Simulation summary

HfTiNi2Cu2In2 (space group #115), ordering with P-4m2 symmetry, 67% of pairs unlike by MACE-MPA-0 (machine-learned potential) → volume per atom 16 Å³/atom
strontium hafnium zirconium phosphide Sr2HfZrP4 (space group #2) by DFT (r2SCAN) → volume per atom 23 Å³/atom
Ca2V2Ni11Pd (space group I4/mmm), at 2 GPa by DFT (r2SCAN) → volume per atom 12 Å³/atom
MnCo2Ni9 intermetallic (space group #123) by HSE03 → volume per atom 11 Å³/atom
Pb3P2Se6 (space group #147), ε_[1-100] = -2%, uniaxial by hybrid DFT (HSE06) → volume per atom 29 Å³/atom
GeBi2Se4 (space group #166), -0.8% isotropic strain within the (0001) plane by PET-OMat-S (machine-learned potential) → volume per atom 26 Å³/atom
ScNiZnAl intermetallic (space group #216) by DFT (r2SCAN) → volume per atom 15 Å³/atom
C7H6ClNO2 (space group #2), at 3 GPa by HSE06+D3 → volume per atom 9 Å³/atom [measured: C7H6ClNO2 (P-1) at ambient pressure: volume = 10.99 Å³/atom (293 K, diffraction)]
zirconium selenide ZrSe3 (space group #11) by rev-vdW-DF2 → volume per atom 24 Å³/atom [measured: volume = 23.74 Å³/atom (diffraction)]
monoclinic BaBiO3 (space group #12), at 6 GPa by DFT-PBEsol → volume per atom 16 Å³/atom [measured: BaBiO3 (C2/m) at ambient pressure: volume = 16.51 Å³/atom (diffraction)]
B2Al5As4Bi3 (space group #160), at 4 GPa by SCAN+rVV10 → volume per atom 22 Å³/atom
Mn3Fe3PdNi intermetallic (space group #63), at 3 GPa by DFT-PBEsol → volume per atom 12 Å³/atom